DFT results

Q: What does PBE give for Al1 Cu2 In1 O4(0 1 0) (space group No. 12) (thickness t = 6.2 Å)?
A: The surface energy γ is 0.7 J/m².

Q: What does PBEsol give for the neutral point defect V(Al) (site 2 of 2) in Al1 As2 B2 P1 (space group No. 156) (relative to the pure elements, supercell of 48 atoms)?
A: The E_f is -0.6 eV.

Task: estimate the PBE+D3(BJ) result for Li3PSe4 (space group I-42m).
Answer: average volume per atom 22 Å3/atom

Task: estimate the PBEsol result for Ni3Sn4 (space group C2/m).
Answer: average volume per atom 17 Å3/atom
Experimentally, it has a volume of 17.86 Å³/atom (diffraction).

Task: estimate the PBEsol result for Ti3Nb3Al2C4 (space group P-3m1).
Answer: formation energy from the elements -0.7 eV per atom

Task: estimate the PBEsol result for the (111) surface of fluorite-type CoSi2 (space group Fm-3m) (9.3 Å film).
Answer: DOS near EF (about ±0.2 eV) 0.687 states/eV per atom

Task: estimate the r²SCAN result for Cl3 Cr1 Cs1(1 0 0) (space group No. 12) (thickness t = 6.2 Å) (remark: not the ground state).
Answer: ionization potential 3.5 eV

Task: estimate the PBEsol result for Al2 As3 Ga1(11-20) (space group No. 156) (thickness t = 6.0 Å).
Answer: ionization potential 5.3 eV

Task: estimate the LDA result for Al5 In1 N3 P3 (space group No. 1).
Answer: average volume per atom 15 Å3/atom

Task: estimate the PBEsol result for CaScPt4 (space group F-43m).
Answer: a 7.512 Å

Task: estimate the PBEsol result for Mg substituting for Sr in cubic SrTiO3 (space group Pm-3m) (1 in 7).
Answer: substitutional energy 3.3 eV

Q: What does SevenNet-l3i5+D3(BJ) (machine-learned potential) give for Hg4 Mg5 S4 Te6 Zn1 (space group No. 6)?
A: The average volume per atom is 29 Å3/atom.

Task: estimate the r²SCAN result for the neutral point defect Hᵢ in Mo1 Si6 W2 (space group No. 21) (supercell size: 36 atoms).
Answer: displacement d_max of the most displaced host atom 0.151 Å

Q: What does RPBE give for a nanosheet of S4 Se3 Te1 Ti4 (space group No. 156) (3-layer)?
A: The DOS near EF (about ±0.2 eV) is 0.263 states/eV per atom.

Task: estimate the HSE06@PBE result for a (001)-oriented film of O4 Si1 Zr1 (roughly 8 Å in thickness, outermost O sites occupied by S).
Answer: theoretical lowest direct bandgap 2.888 eV

Q: What does optB88-vdW give for N substituting for O in Sr2VReO6 (space group Fm-3m) (16.7% N)?
A: The DOS near EF (about ±0.4 eV) is 0.366 states/eV per atom.

Q: What does LDA give for TaZr3Si4 (space group Pm)?
A: The formation energy from the elements is -0.9 eV per atom.

Q: What does rev-vdW-DF2 give for a sheet of PbSe (space group Cmcm) (3 layers)?
A: The conduction band minimum below the vacuum level is 3.7 eV.
As measured, PbSe (Fm-3m) has an electron affinity of 4.2 eV.

Task: estimate the PBE result for the point defect Br(Se) (site 1 of 4) in a sheet of Ga1 Sb3 Se4 Te2 (1-in-8 replacement) (remark: doubtful).
Answer: net spin magnetisation per cell 0.092 Bohr magnetons and largest on-site spin moment 0.013 Bohr magnetons

Q: What does PBE give for a (100)-oriented film of Mo5 Nb1 (film thickness ~8 Å, {111}-oriented with respect to the parent cubic axes)?
A: The a is 4.495 Å, the lattice constant b is 7.814 Å, the average nearest-neighbor distance is 2.588 Å and the distance between the outermost atomic planes is 6.819 Å.

Q: What does LDA give for Ag1 Al1(11-20) (space group No. 166) (thickness t = 13.3 Å)?
A: The DOS near EF (about ±0.2 eV) is 0.389 states/eV per atom.

Task: estimate the PBEsol result for the (110) surface of SnSiO4 (space group C2221) (5.1 Å film).
Answer: average nearest-neighbor distance 1.708 Å, slab thickness between the outermost nuclei 2.931 Å and shortest interatomic distance 1.617 Å

Q: What does PBEsol+D3(BJ) give for LaZn3PbSi (space group P63/mmc) (remark: doubtful: it includes the strain energy of another functional's geometry)?
A: The formation energy from the elements is 0.0 eV per atom.

Task: estimate the PBEsol result for orthorhombic RuB₂(1 0 0) (thickness t = 7.1 Å).
Answer: DOS near EF (about ±0.2 eV) 0.294 states/eV per atom

Task: estimate the PET-OMat-S (machine-learned potential) result for the neutral point defect V(Te) (10-fold site) in Ba1 H2 Te2 Ti1 (space group No. 25) (+0.75% biaxial epitaxial strain on (100) (ordered-phase indexing), 24-atom simulation cell, elemental phases as reference).
Answer: E_f 1.3 eV

Task: estimate the PBEsol result for CuPt-ordered In₂AsSb(11-20) (thickness t = 4.5 Å).
Answer: average nearest-neighbor distance 2.648 Å, slab thickness between the outermost nuclei 3.100 Å and shortest interatomic distance 2.594 Å

Task: estimate the PBE result for the (010) surface of PtNiSn2 (space group Pnnm) (14.2 Å film).
Answer: average nearest-neighbor distance 2.634 Å, slab thickness between the outermost nuclei 12.51 Å and shortest interatomic distance 2.613 Å

Q: What does PBEsol give for the neutral point defect Oᵢ in N4 Nb1 Zr3 (space group No. 65) (relative to the pure elements, supercell of 32 atoms)?
A: The E_f is 0.1 eV.

Task: estimate the PBEsol+D3(BJ) result for Cd1 Mg1 O3 Zn1 (space group No. 8) (remark: doubtful: it includes the strain energy of another functional's geometry).
Answer: formation energy from the elements -1.7 eV per atom

Q: What does LDA give for Mg3 S1 Se2(11-20) (space group No. 156) (thickness t = 6.2 Å)?
A: The ionization potential is 6.0 eV.

Task: estimate the SevenNet-l3i5 (machine-learned potential) result for Ni1 Pt5 Si8 V2 (space group No. 6).
Answer: average volume per atom 14 Å3/atom

Q: What does PBE give for Bi1 In1(1 0 0) (space group No. 129) (thickness t = 12.2 Å)?
A: The workfunction is 4.0 eV.